Calculated properties

1. kappa-Na₂Si₂O₅: r²SCAN incompressibility 42 GPa
2. NaTeOF₅ (#1): r²SCAN incompressibility 11 GPa
3. Na2Ge2O5 (P4/nmm): r²SCAN incompressibility 107 GPa
4. MoMnB₂ (#38): r²SCAN incompressibility 256 GPa
5. GdCo12B6 (R-3m): r²SCAN incompressibility 217 GPa
6. CeTiO₄ (#14): r²SCAN incompressibility 165 GPa
7. RhPdCuGa (F-43m): GGA-PBEsol incompressibility 204 GPa
8. K₃PS₄ (#62): r²SCAN+rVV10 incompressibility 22 GPa
9. Na₂CuTaO₄ (#13): r²SCAN incompressibility 59 GPa
10. Li₄PdHg₂Cd (#139): r²SCAN incompressibility 45 GPa
11. Li₄HgP₂ (#160): r²SCAN incompressibility 50 GPa
12. Dy₃Sc₂S₆ (#12): r²SCAN incompressibility 84 GPa
13. YAgCd (#189): GGA-PBEsol incompressibility 78 GPa
14. Tl₂GeI₄ (#55): r²SCAN+rVV10 incompressibility 19 GPa
15. LiIrGa (#194): r²SCAN incompressibility 156 GPa
16. MgRh₄Al₃ (#123): GGA-PBEsol incompressibility 183 GPa
17. Cs₂CdGeTe₄ (#121): r²SCAN+rVV10 incompressibility 20 GPa
18. NaAu(SH)₂ (#5): r²SCAN incompressibility 15 GPa
19. AgPO₃ (#14), spin-unpolarized: r²SCAN+rVV10 incompressibility 28 GPa
20. Nb2Ni11Ga7 (P-3m1): r²SCAN incompressibility 188 GPa
21. MgHfN₂ (#166): r²SCAN incompressibility 197 GPa
22. Ho3TaO7 (C2221): r²SCAN incompressibility 157 GPa
23. LaZnAsO (#166): r²SCAN incompressibility 90 GPa
24. CaAlSi₃ (#156): r²SCAN incompressibility 63 GPa
25. InGaUO₆ (#149): r²SCAN incompressibility 196 GPa
26. YbCoC₂ (#38): r²SCAN incompressibility 154 GPa
27. benitoite-type BaTiSi₃O₉: r²SCAN incompressibility 120 GPa; vs measured: bulk modulus 117.9 GPa (benitoite, low-pressure hexagonal, single crystal, single-crystal X-ray diffraction compression)
28. sperrylite (PtAs₂): r²SCAN incompressibility 153 GPa; vs measured: bulk modulus 224 GPa (cubic pyrite, powder, synchrotron X-ray diffraction in diamond anvil cell)
29. CeCo₁₂B₆ (#166): r²SCAN incompressibility 222 GPa
30. Cr₈Al₃B₆ (#65): r²SCAN incompressibility 202 GPa
31. hexagonal YInO₃ (#185): r²SCAN incompressibility 158 GPa
32. Na₂InO₂F (#194): r²SCAN incompressibility 86 GPa